DFT results

When Ge7Si5 (space group Cm) is calculated with PET-OMat-S (machine-learned potential), the θ_D from the mean sound velocity is 415.5 K.

We ran r2SCAN meta-GGA on LiLaCdSb2 (space group Pmmm) and found that its θ_D from the mean sound velocity is 219.0 K.

We ran SevenNet-0+D3(BJ) (machine-learned potential) on magnesium niobate (MgNb2O6) (space group P2_1/c) and found that its θ_D from the mean sound velocity is 509.0 K.

When YScIn2N4 (space group R-3m) is calculated with DFT (PBEsol), the θ_D from the mean sound velocity is 531.6 K.

We ran r2SCAN meta-GGA on CoSn (space group Pm-3m) and found that its θ_D from the mean sound velocity is 173.7 K.

Experimentally, AlN (wurtzite, P63mc) has a Debye temperature of 962 K (for T < 300 K). When aluminum nitride (AlN) (space group P6_3/mmc) is calculated with PET-OMat-S+D3(BJ) (machine-learned potential), the θ_D from the mean sound velocity is 1107 K.

We ran DFT (PBEsol) on NbTeF2 (space group P4/mmm) and found that its θ_D from the mean sound velocity is 327.0 K.

We ran GFN1-xTB (tight binding) on GaB3P4 (space group Cm) and found that its θ_D from the mean sound velocity is 676.4 K.

In the lab, Si (Fd-3m) shows a Debye temperature of 645 K (single crystal, 280 K). We ran DFT-LDA on 4H-Si (space group P63/mmc) and found that its θ_D from the mean sound velocity is 637.8 K.

When In3AlP4 (space group P-4m2) is calculated with DFT-LDA, the θ_D from the mean sound velocity is 337.1 K.

We ran DFT (PBEsol) on IrCu (space group P-6m2) and found that its θ_D from the mean sound velocity is 344.3 K.

In the lab, SnO2 (P42/mnm) shows a Debye temperature of 555 K (single crystal, from elastic constants, from ultrasonic elastic constants). We ran PET-OMat-S+D3(BJ) (machine-learned potential) on α-PbO2-type SnO2 (space group Pbcn) and found that its θ_D from the mean sound velocity is 491.7 K.

We ran Tersoff (force field) on Ge3Si7 (space group Cm) and found that its θ_D from the mean sound velocity is 487.0 K.

When SnSi4C5 (space group Imm2) is calculated with MACE-MPA-0 (machine-learned potential), the θ_D from the mean sound velocity is 826.5 K.

When Ga2LuAlO6 (space group R3) is calculated with DFT (PBE), the θ_D from the mean sound velocity is 511.7 K.

We ran PET-OMat-S (machine-learned potential) on In4AlSb4As (space group Imm2) and found that its θ_D from the mean sound velocity is 206.1 K.